DFT results

Q: What does PBEsol+SOC give for tetragonal Cs3MnO4 (I-42m)?
A: The magnetic moment is 0.25 μB per atom.

Q: What does r²SCAN give for HfTiAu2 (C2/m) (+2.4% uniaxial strain along [100])?
A: The magnetic moment is 0.41 μB per atom.

Q: What does r2SCAN+rVV10 give for rhombohedral B2Ba2MnO6 (R-3m) (remark: not the ground state)?
A: The magnetic moment is 0.45 μB per atom.

Q: What does BEEF-vdW give for rhombohedral FeLa2MgS6 (R-3)?
A: The magnetic moment is 0.18 μB per atom.

Q: What does r2SCAN+rVV10 give for cubic FeMo3 (Pm-3n) (in the V3Fe lattice)?
A: The magnetic moment is 0.56 μB per atom.

Task: estimate the optPBE-vdW result for trigonal Co8MoTi2W (P3m1) (shear strain of +3.6% between the [0001] and [1-100] directions).
Answer: magnetic moment 0.48 μB per atom

Q: What does PBEsol+SOC give for tetragonal Au3Mn5 (P4/mmm) (remark: not the ground state)?
A: The magnetic moment is 2.18 μB per atom.

Q: What does HSE give for Ni2GeO4 (Fd-3m) (at 5 GPa)?
A: The magnetic moment is 0.57 μB per atom.

Q: What does GGA-PBEsol give for Nb2MoIr3Co6 (Pmmm) (+2.4% biaxial strain in the (001) plane, other dimensions held)?
A: The magnetic moment is 0.11 μB per atom.

Q: What does DFT-LDA give for tetragonal FePd3 (I4/mmm)?
A: The magnetic moment is 0.98 μB per atom.
When FePd3 (Pm-3m) is measured, the saturation moment per atom is 1.09 μB (experimental moment per formula unit).

Task: estimate the DFT-LDA result for monoclinic Co4Cu5Ni (P2/m).
Answer: magnetic moment 0.69 μB per atom

Q: What does GAM give for orthorhombic Cu2Fe (Fmmm) (remark: not the ground state)?
A: The magnetic moment is 0.00 μB per atom.